* ZrTe2 (R-3m, no. 166): DFT (r2SCAN) (remark: doubtful: the average over energy may be far from the value at the Fermi level itself, and can even change the other way) density of states within about 0.2 eV of the Fermi energy 0.215 states/eV per atom
* orthorhombic SrMoO3, [001] axis strained uniaxially by +1.5%: DFT (PBEsol) theoretical bandgap 0.00 eV
* Ag2CdSiSe2Te2 (C2, no. 5): DFT (r2SCAN) mean atomic volume 28.4 Å3/atom
* Sc2InGa2N5 (P-1, no. 2), P-1 atomic arrangement with 56% mixed pairs: DFT (r2SCAN) hole effective mass (harmonic mean over directions) 0.843 mₑ
* Pb4Sn2Se5Te (P3m1): optB88-vdW mean atomic volume 30.9 Å3/atom
* CrIr4 (I4/m, no. 87): DFT (PBEsol) formation enthalpy -0.12 eV per atom
* ordered Mo0.5W0.5Si2 (P4/nmm, no. 129), (001) plane strained biaxially by +2%, remaining dimensions unchanged: DFT (PBEsol) density of states within about 0.4 eV of the Fermi energy 0.120 states/eV per atom, strain-induced change in total energy 17.24 meV atom⁻¹, direction-averaged in-plane stress σip (positive for tension) 10.05 GPa
* AuInSn (P4mm, no. 99), P = 4 GPa: WC (remark: doubtful: the k-mesh, or the interpolation on it, may be too coarse) density of states within about 0.2 eV of the Fermi energy 0.462 states/eV per atom
* Ag2Co2PtAl5 (C2/m, no. 12): DFT (PBEsol) formation enthalpy -0.41 eV per atom
* V2OF5 (C2), -3.6% biaxial strain in the (001) plane: SevenNet-l3i5 (machine-learned potential) mean atomic volume 13.1 Å3/atom
* Ru2O3 (Cmcm, no. 63): DFT (r2SCAN) density ρ 7.930 g/cm³, ⟨dNN⟩ 2.008 Å, a 3.305 Å, b 9.056 Å, unit cell dimension c 7.000 Å, mean first-shell distance ⟨R⟩ for the Ru site 2.203 Å
* BC8 C: GFN1-xTB (tight binding) mean atomic volume 5.4 Å3/atom; vs expt.: C (Fd-3m): volume = 5.67 Å³/atom (303 K, diffraction)
* Li3N (P6/mmm, no. 191), (0001) in-plane biaxial strain of -1.2%: TASK conduction-band effective mass 0.34 mₑ
* Pt3In2 (P6_3/mmc, no. 194), [0001]–[11-20] shear strain: +3.6%: DFT (r2SCAN) density of states within about 0.4 eV of the Fermi energy 0.211 states/eV per atom, strain-induced change in total energy 3.287 meV atom⁻¹, shearing stress 1.545 GPa
* RbMgCrCl6 (P312, no. 149), constrained to the RbMgCrBr6 lattice: DFT (r2SCAN) (remark: doubtful) hole effective mass (harmonic mean over directions) 5.986 mₑ
* PtPd2Sn (P4/mmm, no. 123): TM density of states within about 0.4 eV of the Fermi energy 0.374 states/eV per atom
* PbHg3Te4 (I-42m): hybrid DFT (HSE06) theoretical minimum direct band gap 1.449 eV, hole effective mass (harmonic mean over directions) 0.691 mₑ
* SrIr2Si2 (I4/mmm, no. 139), [100] axis strained uniaxially by +1.5%: TASK density of states within about 0.2 eV of the Fermi energy 0.221 states/eV per atom
* α-CF4 (C2/c), at 6 GPa: GLLB-SC theoretical bandgap 16.18 eV
* Cs5AuO2Te (P4/mmm, no. 123): revTPSS median optical excitation energy 5.714 eV
* Mn3FeSn2F12 (C2, no. 5): DFT (r2SCAN) formation enthalpy -2.58 eV per atom
* ZrP2O6F2 (P-3m1, no. 164): DFT (r2SCAN) (remark: doubtful: it includes the strain energy of another functional's geometry) formation enthalpy -2.89 eV per atom
* LaVS4 (I41/a): GW (G₀W₀@r2SCAN) theoretical minimum direct band gap 1.902 eV
* Au4AgGa (Cmmm, no. 65): hybrid DFT (HSE06) mean atomic volume 17.3 Å3/atom